Computed values

We ran PBEsol on rhombohedral PtCoO₂ (#166) (biaxially strained by +1.5% in the (0001) plane) and found that its mean carrier speed at the Fermi energy is 6.195 10⁵ m/s.

When Ga2InP3 (P3m1) is calculated with PBEsol, the computed band gap is 0.94 eV.

We ran PBEsol on hexagonal La2O2S (P-3m1) (+4.5% biaxial strain in the (0001) plane) and found that its computed band gap is 3.02 eV.

As measured, SiO2 (amorphous) has an electron mass of 0.5 m_e (film, tunnelling effective mass, thermally grown thin oxide, Fowler-Nordheim tunnelling). When alpha-quartz SiO2 (P3121) (-1% biaxial strain in the (0001) plane) is calculated with LDA, the effective mass of electrons is 0.59 m_0.

In the lab, AlN (P63mc) at ambient pressure shows a volume of 10.43 Å³/atom (diffraction). We ran r2SCAN on 2H-aluminum nitride (external pressure of 1.5 GPa) and found that its atomic volume is 10.3 A^3/atom.

When cubic CuAg₃Br₄ (#221) is calculated with r2SCAN, the density ρ is 6.350 g/cm³, the average nearest-neighbor distance ⟨d_NN⟩ is 2.848 Å, the unit cell dimension a is 5.696 Å, the average nearest-neighbor distance around Ag (CN = 6) is 2.848 Å and the average nearest-neighbor distance around Cu (CN = 6) is 2.848 Å.

We ran r2SCAN on cubic ZrHf₃N₄ (#221) and found that its atomic volume is 11.7 A^3/atom.

When Heusler TaNi₂Ga is calculated with PBEsol, the density of electronic states g(E) within roughly 0.2 eV on either side of the Fermi level is 0.545 states/eV per atom, the mean carrier speed at the Fermi energy is 3.641 10⁵ m/s, the VRH shear modulus G is 45.48 GPa, the Young's modulus (Voigt–Reuss–Hill average) is 127.4 GPa, the elastic tensor component C11 is 233.8 GPa and the elastic tensor component C12 is 204.8 GPa.

We ran optB86b-vdW on ScAu2 (I4/mmm) and found that its atomic volume is 18.2 A^3/atom.

We ran PBEsol on trigonal AgSn₃ (#164) and found that its ΔH_f is 0.05 eV/atom.

We ran r2SCAN on PtCuAl (P3m1) and found that its atomic volume is 14.0 A^3/atom.

When tetragonal B₂NAs (#115) (-1.5% strain applied along the [110] axis) is calculated with HSE06, the computed band gap is 0.66 eV.